First-principles data

formula, symmetry, system, method, remark, calculated smallest direct gap [eV], experimental value
monoclinic Tl2Te3, Cc, -, r2SCAN0, -, 2.08, Tl2Te3 (C2/c): band gap 0.68 eV
MnGeO3, Pbca, -, r2SCAN0, -, 4.11, -
monoclinic AsSeI, P21/c, on the r2SCAN+rVV10 structure, QSGW with the vertex, -, 2.40, -
zinc-blende InSb, F-43m, on the r2SCAN+rVV10 structure, CAM-B3LYP, -, 2.31, band gap 0.17 eV (298 K)
hexagonal Fe2BP3O12, P63/m, -, r2SCAN0, -, 5.69, -
layered LiCoO2, -, -, PBE0, -, 5.15, -
cubic SiI4, Pa-3, -, PBE0, -, 4.75, -
orthorhombic TbMnO3, Pnma, -, B3LYP, 4f levels left out, 3.33, "smallest direct gap 1.7 eV (single crystal, 295 K, ellipsometry)"
tetragonal BiCuOSe, P4/nmm, on the r2SCAN structure, HSE06 with spin-orbit coupling, -, 0.72, -
cubic Ba2ZnWO6, Fm-3m, -, SCAN, -, 3.54, -
orthorhombic HoCoO3, -, -, revPBE+D3, 4f levels left out, 0.42, -
defect chalcopyrite HgIn2Te4, -, on the r2SCAN+rVV10 structure, PBE0, -, 1.88, band gap 0.86 eV
cubic Mg2Si, Fm-3m, on the r2SCAN structure, PBE0, -, 3.16, "smallest direct gap 2.17 eV (roughly, at 77 K, by reflectivity)"
trigonal Rb3Sb2Br9, P-3m1, on the r2SCAN+rVV10 structure, mBJ, -, 2.28, optical gap 2.48 eV (at an unstated temperature)
orthorhombic Ag4V2O7, Pbca, -, revPBE+D3, -, 1.29, -
HoNiSb, F-43m, on the r2SCAN structure, mBJ, 4f levels left out, 1.12, -
Cs2Cd3Te4, Ibam, on the r2SCAN+rVV10 structure, HSE06 with spin-orbit coupling, -, 2.24, band gap 2.45 eV (direct)
Heusler Ru2TiSn, -, -, HSEsol, -, 0.70, -
tetragonal perovskite BaTiO3, -, on the r2SCAN structure, HSE06, -, 3.77, "smallest direct gap 3.13 eV (tetragonal, single crystal, 298 K, from k^2 extrapolation, optical absorption edge)"
Bi2O2Se, I4/mmm, -, AM05, -, 1.44, -
wittichenite BiCu3S3, -, -, "r2SCAN, corrected for spin-orbit coupling", -, 0.73, "BiCu3S3 (P212121): smallest direct gap 1.18 eV (film, 80 K, optical absorption onset)"
orthorhombic CsCdAuS2, Cmme, on the r2SCAN+rVV10 structure, QSGW with the vertex, -, 4.27, -
wurtzite BeO, -, on the r2SCAN structure, PBEsol-1/2, -, 10.29, band gap 10.4 eV
rhombohedral Ag5IO6, R-3c, on the r2SCAN structure, LC-ωPBE, -, 6.36, band gap 1.4 eV (optical)